{"formula": "ScLaO3", "sg": "R32, rhombohedral", "xc": "HSE06", "calculated bandgap energy [eV]": 5.4, "expt.": "ScLaO3 (Pnma): band gap 6.0 eV (onset of optical conductivity)"}